Computed values

We ran GW (G₀W₀@HSE06) on orthorhombic FeNbO$_{4}$ [Pnc2] (remark: not the ground state) and found that its calculated VBM–CBM gap is 3.93 eV. As measured, FeNbO4 (alloy, Pbcn) has a band gap of 2.08 eV (photoelectrochemical spectral response).